{"compound": "HfTiO4", "space_group": "P4/mmm", "system": "on the lattice of HfZrO4", "method": "LDA", "remark": "doubtful", "average electronic part of the relative permittivity": 7.975, "isotropically averaged refractive index n(λ → ∞)": 2.824, "measured": "HfTiO4 (orthorhombic, Pbcn): refractive index = 2.2 (film, at 550 nm, annealed, XPS Hf:Ti 0.38:0.62)"}
{"compound": "BAs", "space_group": "P63/mmc", "system": "+3% uniaxial strain along [11-20]", "method": "GFN1-xTB (tight binding)", "average volume per atom [Å^3/atom]": 17.5, "measured": "unstrained BAs (F-43m): volume = 13.63 Å³/atom (diffraction)"}